Within r2SCAN, CrMn2Ni in P4/mmm (-0.75% uniaxial strain along [100]) (remark: doubtful) is found to have a density of states within about 0.2 eV of the Fermi level of 0.515 states/eV per atom, a mean Fermi velocity of 3.698 10⁵ m/s, a spin polarisation near the Fermi level of -14.98 %, a largest spin moment on one atom of 3.767 μB, an energy relative to the unstrained cell of 0.235 meV/atom and a uniaxial stress, positive in tension of -0.715 GPa.
CuAsTe in P-3m1 was studied in optB86b-vdW, where its density of states within about 0.2 eV of the Fermi level equals 0.340 states/eV per atom.
Ag2GeSn in P4/mmm, tetragonal was studied in SCAN+rVV10, where its density of states within about 0.2 eV of the Fermi level equals 0.339 states/eV per atom.
TaRu2Co in P4/mmm, tetragonal was studied in PBEsol, where its density of states within about 0.2 eV of the Fermi level equals 1.091 states/eV per atom, its mean Fermi velocity equals 3.954 10⁵ m/s, its shear modulus (Hill average) equals 138.8 GPa, its Young's modulus (Hill average) equals 359.6 GPa, its elastic constant C11 equals 408.1 GPa and its elastic constant C12 equals 223.3 GPa.
Within r2SCAN, Sr2AuCoSi2 in P-4m2, tetragonal (remark: not the ground state) is found to have a density of states within about 0.2 eV of the Fermi level of 0.515 states/eV per atom, a spin polarisation near the Fermi level of -0.55 % and a largest spin moment on one atom of 1.513 μB.
HgGeS in P3m1, trigonal was studied in LDA (remark: doubtful: it relaxed to a cell whose proportions differ from the given one's by over 8%), where its density of states within about 0.2 eV of the Fermi level equals 0.241 states/eV per atom and its mean Fermi velocity equals 7.997 10⁵ m/s.
Within LDA, Cu3In in Pm-3m, cubic (fixed Ag3In cell) is found to have a density of states within about 0.2 eV of the Fermi level of 0.345 states/eV per atom and a mean Fermi velocity of 10.46 10⁵ m/s.
Within PBEsol, BaLaCoO4 in I4mm, tetragonal is found to have a density of states within about 0.2 eV of the Fermi level of 0.381 states/eV per atom, a spin polarisation near the Fermi level of -68.56 % and a largest spin moment on one atom of 1.887 μB.
MgV2Rh3 in P4/mmm, tetragonal was studied in rSCAN, where its density of states within about 0.2 eV of the Fermi level equals 0.763 states/eV per atom, its spin polarisation near the Fermi level equals 20.58 % and its largest spin moment on one atom equals 1.023 μB.
Within r2SCAN, GaBNSb in P3m1, trigonal (biaxial ε∥ = +2.4%, (0001) plane) is found to have a density of states within about 0.2 eV of the Fermi level of 0.122 states/eV per atom, a Drude plasma energy (along c) of 1.813 eV, a resistivity times mean free path, ρλ (mean over directions) of 41.82 10⁻¹⁶ Ω m², a resistivity times mean free path, ρλ (in the basal plane) of 32.88 10⁻¹⁶ Ω m², an energy relative to the unstrained cell of 14.58 meV/atom and a mean in-plane stress, positive in tension of 6.076 GPa.
Zr4C3O in Cmmm (on the lattice of Ti4C3O) was studied in r2SCAN, where its density of states within about 0.2 eV of the Fermi level equals 0.193 states/eV per atom.
Within PBEsol, EuAgSF in P4/nmm, tetragonal is found to have a density of states within about 0.2 eV of the Fermi level of 2.646 states/eV per atom, a spin polarisation near the Fermi level of 98.02 %, a shear modulus (Hill average) of 30.81 GPa, a Young's modulus (Hill average) of 81.13 GPa, an elastic constant C11 of 123.7 GPa and an elastic constant C12 of 54.12 GPa.
Within r2SCAN+SOC, rock-salt TaC in Fm-3m (+3% uniaxial strain along [110]) is found to have a density of states within about 0.2 eV of the Fermi level of 0.306 states/eV per atom, a mean Fermi velocity of 9.690 10⁵ m/s, a Drude plasma energy (mean over directions) of 8.306 eV, a resistivity times mean free path, ρλ (mean over directions) of 7.104 10⁻¹⁶ Ω m² and a uniaxial stress, positive in tension of 13.79 GPa. In experiments on unstrained TaC (Fm-3m), the plasma energy is 7.9 eV (fit to optical phase data).
Nb2Pt in I4/mcm, tetragonal (at 6 GPa) was studied in r2SCAN+SOC, where its density of states within about 0.2 eV of the Fermi level equals 0.835 states/eV per atom.
SrRu2S4O2 in C2, monoclinic (biaxial ε∥ = +1%, (001) plane) was studied in PBEsol, where its density of states within about 0.2 eV of the Fermi level equals 0.449 states/eV per atom, its energy relative to the unstrained cell equals 1.705 meV/atom and its mean in-plane stress, positive in tension equals 1.536 GPa.
Cd2SnPbGe2P2As2 in P1, triclinic (biaxial ε∥ = -1.6%, (100) plane) was studied in r2SCAN-L, where its density of states within about 0.2 eV of the Fermi level equals 0.063 states/eV per atom.
Within HSE03, Mn2FeGe in F-43m is found to have a density of states within about 0.2 eV of the Fermi level of 0.516 states/eV per atom, a spin polarisation near the Fermi level of -64.80 % and a largest spin moment on one atom of 4.167 μB.
TiAuAl in P-62m, hexagonal (fixed TiIrAl cell) was studied in PBEsol, where its density of states within about 0.2 eV of the Fermi level equals 0.907 states/eV per atom.
AgCuAl2 in I-4m2, tetragonal (fixed AgCuZn2 cell) was studied in HSE06, where its density of states within about 0.2 eV of the Fermi level equals 0.286 states/eV per atom and its mean Fermi velocity equals 10.47 10⁵ m/s.
Within HSE06, Cd5Ag in P-6m2, hexagonal (fixed Au5Ag cell) (remark: doubtful) is found to have a density of states within about 0.2 eV of the Fermi level of 0.214 states/eV per atom.
CaPdAgZn in R3m, rhombohedral was studied in HSE06, where its density of states within about 0.2 eV of the Fermi level equals 0.336 states/eV per atom and its mean Fermi velocity equals 9.758 10⁵ m/s.
Pt2CuZn in Fm-3m, cubic was studied in r2SCAN, where its density of states within about 0.2 eV of the Fermi level equals 0.159 states/eV per atom, its mean Fermi velocity equals 10.75 10⁵ m/s, its Drude plasma energy (mean over directions) equals 5.917 eV and its resistivity times mean free path, ρλ (mean over directions) equals 14.99 10⁻¹⁶ Ω m².
Sc2AuAg in P4/mmm, tetragonal was studied in MS2, where its density of states within about 0.2 eV of the Fermi level equals 0.668 states/eV per atom and its mean Fermi velocity equals 4.877 10⁵ m/s.
Within OFR2, ScTi3N4 in Pm-3m, cubic (fixed ScHf3N4 cell) is found to have a density of states within about 0.2 eV of the Fermi level of 0.501 states/eV per atom.